Simulation summary

When a two-dimensional crystal of ZrPt3Se8 is calculated with DFT (PBEsol) (remark: doubtful: the cell and its end members may not have kept one structure), the energy of mixing from PtSe2 and ZrSe2 as such sheets is 83.99 meV/atom.

We ran DFT (PBEsol) on CoNiSi4(1 0 1) (P4/mmm, No. 123) (9.2 Å thick) and found that its surface energy is 1.53 J/m².

When a (111) thin film of Pt3Zn (~9 Å thick, outermost Zn replaced by Ga) is calculated with revPBE, the density of states within about 0.2 eV of the Fermi level is 0.842 states/eV per atom.

When a neutral hafnium-on-titanium antisite (Hf_Ti) (site 1 of 2) in HfWTi2O8 (Cmm2, No. 35) (24-site supercell) is calculated with DFT (PBEsol), the mean outward shift of the defect site's first shell of neighbours is 0.045 Å and the largest shift of a host atom is 0.108 Å.

In experiments on bulk Ta2O5 (phase not stated), the band gap is 4.0 eV. We ran vdW-DF on Ta2O5(0 1 0) (Pmmn, No. 59) (19.5 Å thick) and found that its theoretical band gap is 0.94 eV.

When a neutral tungsten-site vacancy (V_W) (site 1 of 3) in HfW5N6 (P-31m, No. 162) (pure-element reservoirs, 36-atom supercell) is calculated with PET-OMAD-S (machine-learned potential), the formation energy is -0.12 eV.

When substitutional zirconium on the calcium site (Zr_Ca) in cubic Laves phase CaAl2 (x_Zr = 6.25%) is calculated with DFT (r2SCAN), the lattice constant a is 7.946 Å, the mean distance from the doped site to its 16 nearest neighbours is 3.271 Å and the change in volume per atom is -1.262 %.

When a neutral zinc-on-germanium antisite (Zn_Ge) in Zn2SnGeO6 (R3, No. 146) (pure-element reservoirs, 40-atom supercell) is calculated with DFT (PBEsol), the formation energy is 4.29 eV.

When MnAs (P63/mmc) is measured, the ordered moment is 3.3 μB (for Mn, at 4 K, by neutron diffraction). When MnAs (Pnma, No. 62) is calculated with DFT (PBEsol), the density of states within about 0.2 eV of the Fermi level is 0.552 states/eV per atom, the spin polarisation near the Fermi level is -35.91 % and the largest spin moment on one atom is 1.677 μB.

We ran DFT (PBEsol) on Sc2InAl3N6(10-10) (P31m, No. 157) (14.8 Å thick) and found that its mean distance to the nearest neighbour is 1.926 Å, its distance between the film's outermost nuclei is 13.50 Å and its shortest distance between two atoms is 1.819 Å.

When GaTaO4(0 1 0) (Pmc2_1, No. 26) (15.0 Å thick) is calculated with DFT (PBE), the ionization energy is 7.58 eV.

When ordered InP0.25As0.75 (Pmm2, No. 25) is calculated with PET-OMat-S (machine-learned potential), the formation energy is -0.23 eV per atom.

Experiment gives AlN (P63mc) an electron affinity of 1.9 eV. When the (10-10) surface of wurtzite AlN (P63mc) (5.4 Å film) is calculated with PBE0@PBE, the electron affinity is 2.47 eV.

We ran PBE+D3(BJ) on MnBi2Se2Te2 (R-3m) and found that its formation energy is -0.32 eV per atom.

We ran WC on a neutral arsenic-on-gallium antisite (As_Ga) (site 3 of 5) in Ga5AlAs6 (P1, No. 1) (pure-element reservoirs, 24-atom supercell) (remark: doubtful: it includes the strain energy of another functional's geometry) and found that its formation energy is 2.07 eV.

When La3Sc(1 0 0) (Imm2, No. 44) (3.6 Å thick) is calculated with DFT (PBEsol), the work function is 2.74 eV.